Calculated properties

crystal & space group & system & method & result & experimental value \\
\hline
kotulskite (PdTe) & P63/mmc & interstitial B & DFT-r2SCAN & ΔV on adding one B atom 20.0 Å^3; change in total cell magnetisation on addition of one boron atom 0.00 Bohr magnetons & - \\
calcite-type VBO₃ & - & - & r2SCAN+U (on a learned potential's structures, which DFT didn't relax again where its forces were small, with any size correction from that potential's own relaxations) & 3D migration barrier of interstitial H 1.24 eV & - \\
rock-salt ScBi & Fm-3m & - & r2SCAN+rVV10 & mean formation energy of a set of vacancies 2.29 eV & - \\
Cs₃SnTe₃ & C2/c, No. 15 & - & r2SCAN+rVV10 & average volume per atom 45.7 Å³/atom & volume 45.48 Å³/atom (223 K, diffraction) \\
HfNbB₄ & Immm, No. 71 & - & r2SCAN+rVV10 & shear modulus G 234 GPa; elastic modulus (E) 548 GPa & Nb0.5Hf0.5B2 (alloy, P6/mmm): Young's modulus 586 GPa (97.4% dense, micro-indentation at 3 N) \\
beta-FeP₄ & - & N interstitial & r2SCAN, against HSE06's band edges & donor energy level below the bottom of the conduction band 0.83 eV; acceptor ionization energy 0.90 eV; deepest defect level measured from the nearest band edge 0.83 eV & - \\
(011)-oriented Tb₂Ni₂Sn surface & Immm, No. 71 & spin polarisation off & DFT-r2SCAN & surface energy 1.34 J/m² & - \\
Cu2GaAlO4 & P-3m1 & (10-10) surface & the study of adsorption in HSE06+D4 (starting from r2SCAN's structures) & E_ads of CO (HSE06+D4) -0.47 eV & - \\
MgBeSe2 & I-42d & Cu on Mg's site & r2SCAN, against HSE06's band edges & donor energy level below the bottom of the conduction band 3.45 eV; acceptor ionization energy 1.37 eV; deepest defect level measured from the nearest band edge 1.37 eV & - \\
Sc4ZrO & C2/m & - & r2SCAN+rVV10 & magnetic moment per atom 0.00 μB per atom & - \\
Y₂CSe & R-3m, No. 166 & - & DFT-HSE06 & calculated minimum direct band gap 0.84 eV; calculated Eg^SOC 0.28 eV; theoretical density 5.57 g/cc; energy relative to competing phases -49 meV per atom & - \\
NaRh₄As₃ & P4/mmm, No. 123 & - & DFT-r2SCAN & average volume per atom 16.7 Å³/atom & - \\
monoclinic HfO₂ & - & temperature: 300 & DFT-HSE06 & κL along c at room temperature (HSE06, phonon BTE) 10.52 W/m·K & thermal conductivity 1.14 W/(m K) (monoclinic) \\
TiTa₅C₄ & C2/m, No. 12 & - & DFT-r2SCAN & Wulff shape elongation 1.03; flatness of the Wulff polyhedron 1.03; surface area fraction of the dominant form on the equilibrium crystal shape 52 %; area-weighted mean surface energy from the Wulff construction 2.475 J/m²; energy of formation for a particle 5 nanometres in size -0.432 eV atom⁻¹; Wulff crystal sphericity 0.86 & - \\
Rb₂Ag₂ZrSe₄ & C222, No. 21 & - & r2SCAN+rVV10 & calculated minimum direct band gap 2.34 eV & - \\
Ni₅Ga₆ & P-3m1, No. 164 & - & DFT-r2SCAN & formation energy from the elements -0.38 eV atom⁻¹ & - \\
Ni₅P₄ & P6₃mc, No. 186 & - & DFT-r2SCAN & average volume per atom 11.9 Å³/atom & volume 12.20 Å³/atom (293 K, diffraction) \\
(112)-oriented orthorhombic InVO₄ surface & - & - & r2SCAN+rVV10 & surface energy 0.98 J/m² & - \\
(101)-oriented YZnPO surface & P4/nmm, No. 129 & - & r2SCAN+rVV10 & surface energy 1.21 J/m² & - \\
Rb₂Zn₃S₄ & Ibam, No. 72 & - & DFT-r2SCAN & shear modulus G 17 GPa; elastic modulus (E) 44 GPa & - \\
TiV2GeN & Cmcm & (130) surface & DFT-r2SCAN & work function φ 4.11 eV & - \\
Sr2AlO3Br & P21/c & - & r2SCAN+U ΔSCF, scaled to measurement & est. first 4f-to-5d transition energy of Ce(III) in absorption 3.36 eV & - \\
(012)-oriented YHf₃Ir₂ surface & Pmc2₁, No. 26 & - & DFT-r2SCAN & surface energy 1.81 J/m² & - \\
K₃IrO₄ & P2/c, No. 13 & - & DFT-r2SCAN & average volume per atom 15.5 Å³/atom & - \\
(02-27)-oriented Sr₃In₄O₉ surface & R32, No. 155 & - & DFT-r2SCAN & surface energy 1.04 J/m² & - \\
PbSc₂O₂ & I4/mmm, No. 139 & - & DFT-HSE06 & calculated band-gap energy 0.00 eV & - \\
Sc₂S₃ & Fddd, No. 70 & Mg at the Sc position & r2SCAN, against HSE06's band edges & donor energy level below the bottom of the conduction band 1.80 eV; deepest defect level measured from the nearest band edge 0.20 eV; acceptor ionization energy 0.20 eV & - \\
Li₂AgIn₂ & R-3m, No. 166 & - & DFT-r2SCAN & shear modulus G 25 GPa; elastic modulus (E) 64 GPa & - \\
Sr₃Ni₂In₃ & Cmcm, No. 63 & - & DFT-r2SCAN & magnetic moment per atom 0.00 μB per atom & - \\
LaPdBi₂ & P4/nmm, No. 129 & - & r2SCAN+rVV10 & theoretical density 10.17 g/cc; energy relative to competing phases 4 meV per atom; atomisation energy per atom 4.26 eV atom⁻¹; Fermi-level density of states 0.67 per eV per atom & - \\
Co₂Ir & Cmcm, No. 63 & - & r2SCAN+rVV10 & largest atom-resolved magnetic moment 2.05 Bohr magnetons; net magnetization 1.46 T; abs(P(EF)) 35 %; energy of the lowest non-ferromagnetic order relative to the ferromagnetic state 51 meV per magnetic atom & - \\
Cu₃AsSe₂S₂ & C2, No. 5 & - & DFT-r2SCAN & theoretical density 5.14 g/cc; energy relative to competing phases 24 meV per atom; atomisation energy per atom 3.42 eV atom⁻¹ & - \\